Simulation summary

## willemite-II N4Si3, -3% isotropic strain within the (110) plane
GGA-PBEsol results
remark: without LO-TO splitting
highest-frequency Γ mode without LO–TO splitting: 992 cm-1
experimental value: unstrained N4Si3 (P63/m): highest zone-centre phonon 1047 cm⁻¹ (Raman)

## B3Al2As5 (C2)
MACE-MPA-0 (machine-learned potential) results
remark: without LO-TO splitting
highest-frequency Γ mode without LO–TO splitting: 404 cm-1

## BiSn (Fm-3m)
PET-OMAD-S (machine-learned potential) results
remark: without LO-TO splitting
highest-frequency Γ mode without LO–TO splitting: 64 cm-1

## SiC (P-6m2), +1.2% biaxial strain in the (0001) plane
GFN1-xTB (tight binding) results
remark: without LO-TO splitting
highest-frequency Γ mode without LO–TO splitting: 829 cm-1
experimental value: unstrained SiC (3-layer polytype, F-43m): highest zone-centre phonon 795 cm⁻¹ (Raman)

## Cu2NiPt (P3m1, no. 156)
SevenNet-0 (machine-learned potential) results
remark: without LO-TO splitting
highest-frequency Γ mode without LO–TO splitting: 257 cm-1

## AlBiO2Te (I4mm, no. 107)
LDA results
remark: without LO-TO splitting
highest-frequency Γ mode without LO–TO splitting: 623 cm-1

## HgPbS2 (R-3m, no. 166), under an applied pressure of 4 GPa
LDA results
remark: without LO-TO splitting
highest-frequency Γ mode without LO–TO splitting: 259 cm-1

## Mg3SeTe2 (P6_3mc, no. 186)
SevenNet-l3i5 (machine-learned potential) results
remark: without LO-TO splitting
highest-frequency Γ mode without LO–TO splitting: 279 cm-1

## Nb2Mo2CAs3 (P3m1)
PET-MAD-S 1.6 (machine-learned potential) results
remark: without LO-TO splitting
highest-frequency Γ mode without LO–TO splitting: 524 cm-1

## Hf5N8Nb3 (P2/m, no. 10)
PET-OMAD-S (machine-learned potential) results
remark: without LO-TO splitting
highest-frequency Γ mode without LO–TO splitting: 593 cm-1

## AlB4Zr (Pmmm, no. 47), +1% isotropic strain within the (001) plane
PET-MAD-S 1.6 (machine-learned potential) results
remark: without LO-TO splitting
highest-frequency Γ mode without LO–TO splitting: 877 cm-1

## PbSeSnTe (R3m, no. 160), -1.2% isotropic strain within the (0001) plane
LDA results
remark: without LO-TO splitting
highest-frequency Γ mode without LO–TO splitting: 132 cm-1